tetragonal V₂FeNi₃ (P4/mmm) | r2SCAN | magnetization M: 0.59 Bohr magnetons per atom
tetragonal V₂Pd₃ (I4/mmm), [110] axis strained uniaxially by -1.5% | r2SCAN | average DOS within approximately ±0.2 eV of the Fermi level: 0.967 states/eV per atom | E_strain: 1.211 meV per atom | tension-positive uniaxial stress: -1.639 GPa
WNb3S7Te (Pm), -2.4% biaxial strain in the (001) plane | rev-vdW-DF2 | volume: 19.2 Å³ per atom
Ca3TaO6 (C2/m), +4.5% biaxial strain in the (100) plane | MACE-MPA-0 (machine-learned potential) | E_strain: 31.18 meV per atom | mean in-plane normal stress in the tension-positive convention: 7.534 GPa
trigonal Sn₂GeS₆ (P-3m1) | sX-LDA | calculated VBM–CBM gap: 1.15 eV
rhombohedral Ge₂S₃H₂ (R-3), biaxially strained by -1.5% in the (0001) plane | rev-vdW-DF2 | volume: 20.2 Å³ per atom
monoclinic RbSc₅Te₄Se₄ (Cm) | r2SCAN | smallest first-neighbour distance of rubidium: 3.732 angstrom | maximum distance from Rb to its first-shell neighbors: 4.177 angstrom
pseudobrookite-type magnesium dititanate, under biaxial strain of +1.6% in the (010) plane, other dimensions fixed | PET-OMAD-S (machine-learned potential) | E_strain: 6.744 meV per atom | mean in-plane normal stress in the tension-positive convention: 5.754 GPa
cinnabar cadmium telluride (P3₁21), +2.4% [11-20]/[0001] shear strain | PET-MAD-S 1.6+D3(BJ) (machine-learned potential) | E_strain: 0.889 meV per atom | τ: 0.411 GPa
Bi2Se3 (P31c), +1% biaxial strain in the (10-10) plane | revM06 | calculated VBM–CBM gap: 2.61 eV; vs measured: unstrained Bi2Se3 (quintuple-layer structure, R-3m): band gap = 0.3 eV (ARPES)
Cs2CuF4 (I4/mmm) | r²SCAN+SOC | average DOS within approximately ±0.2 eV of the Fermi level: 0.061 states/eV per atom | largest single-site spin moment (m_max): 0.772 Bohr magnetons | largest magnitude of the atomic orbital moment μ_L: 0.008 Bohr magnetons
monoclinic TiZrW₂C₄ (P2/m) | HSE06 | calculated VBM–CBM gap: 0.00 eV
monoclinic Na₂ScCoO₄ (P2/m) | HSE06 | ΔH_f: -2.23 eV per atom
KHgCl3 (Pm-3m) | vdW-DF3-opt2 | minimum optical phonon frequency ω_min at the Γ point (imaginary modes negative): -37.68 cm⁻¹
chalcopyrite CdSiAs2 (I-42d) | PBEsol | calculated smallest direct gap: 0.587 eV; vs measured: band gap = 1.55 eV
trigonal BaNiBiO₆ (P312) | SevenNet-0 (machine-learned potential) | volume: 15.9 Å³ per atom
monoclinic Sr₄PbSnS₆ (C2/m) | PET-MAD-S 1.6 (machine-learned potential) | Hill shear modulus: 32.31 GPa | E_Hill: 80.54 GPa | ν (Hill average): 0.246 | aggregate compressional wave velocity V_P: 4.651 km s⁻¹ | transverse acoustic velocity v_T in polycrystalline form: 2.698 km s⁻¹ | Debye temperature derived from elastic moduli: 296.8 K
monoclinic C₆H₂Cl₂Te₄ (P2₁/c) | rVV10 | density ρ: 3.913 g/cm³ | avg. NN distance r_NN: 1.650 angstrom | length of lattice vector a: 9.157 angstrom | lattice parameter b: 5.800 angstrom | lattice constant c: 11.92 angstrom | lattice parameter β (conventional cell): 118.5 degrees
hexagonal Mn₄NiC₂As (P-6m2), biaxially strained by +0.8% in the (11-20) plane | r2SCAN | average DOS within approximately ±0.2 eV of the Fermi level: 0.564 states/eV per atom | electron spin polarization in an energy window around E_F: -35.25 % | largest single-site spin moment (m_max): 2.922 Bohr magnetons
tetragonal Ti₅WRe₄ (P4/mmm), at 4 gigapascals | r2SCAN | single-crystal elastic constant C33: 326.9 GPa | single-crystal elastic constant C44: 60.44 GPa | ν (Hill average): 0.377 | aggregate compressional wave velocity V_P: 5.055 km s⁻¹ | transverse acoustic velocity v_T in polycrystalline form: 2.246 km s⁻¹ | Debye temperature derived from elastic moduli: 306.9 K
tetragonal zirconium titanate (P-42₁m), [001] axis strained uniaxially by +1% | PBEsol | hole effective mass m_h* harmonically averaged over directions: 2.227 m0 | E_strain: 1.256 meV per atom | tension-positive uniaxial stress: 3.642 GPa
hexagonal Co₆AlGaSi₄ (P6/mmm) | PET-OMat-S (machine-learned potential) | minimum optical phonon frequency ω_min at the Γ point (imaginary modes negative): 55.88 cm⁻¹
Sr3Cu2Zn2Sb4 (P-3m1) | MACE-MPA-0 (machine-learned potential) | ΔH_f: -0.61 eV per atom
bcc niobium, biaxially strained by -0.8% in the (110) plane | rev-vdW-DF2 | power reflection coefficient at 589 nm: 56.58 % | n(589 nm): 3.258 | Im(ñ) at 589 nm: 3.447 | n(193 nm): 0.705 | Im(ñ) at 193 nm: 2.770; vs measured: unstrained Nb (Im-3m): refractive index = 2.82 (at 633 nm)
cubic Cs₂AgRhCl₆ (Fm-3m) | M05 | absorption edge at α = 10 μm⁻¹: 4.404 eV | power reflection coefficient at 589 nm: 11.83 % | n(589 nm): 2.049 | Im(ñ) at 589 nm: 0.000 | n(193 nm): 1.508 | Im(ñ) at 193 nm: 0.420
tetragonal ZnGa₃ (P4/mmm), uniaxial [110] strain of +1.5%, laterally clamped | MACE-MPA-0 (machine-learned potential) (remark: doubtful: it relaxed to a cell whose proportions differ from the given one's by over 8%) | E_strain: 0.811 meV per atom | tension-positive uniaxial stress: 0.931 GPa
tetragonal Sc₂In₃Al₂N₇ (I4mm) | GW (G₀W₀@r²SCAN) | calculated smallest direct gap: 1.723 eV
triclinic K₂Au₄AsP (P1) | PBEsol | volume: 31.0 Å³ per atom
cubic Pb₂CrWO₆ (Fm-3m), [110] axis strained uniaxially by -0.8% | CHGNet 0.3.0 (machine-learned potential) | E_strain: 0.221 meV per atom | tension-positive uniaxial stress: -0.838 GPa
tetragonal Pd₂AuIn (P4/mmm) | PET-OMat-S (machine-learned potential) (remark: without LO-TO splitting) | ω_max(Γ): 170 cm⁻¹
Pb3Zn3S2Te4 (P4mm) | PBEsol | power reflection coefficient at 589 nm: 50.15 % | n(589 nm): 4.516 | Im(ñ) at 589 nm: 2.410 | n(193 nm): 1.190 | Im(ñ) at 193 nm: 2.003
calcium titanate-type magnesium aluminate | r2SCAN (remark: doubtful) | hole effective mass m_h* harmonically averaged over directions: 1.206 m0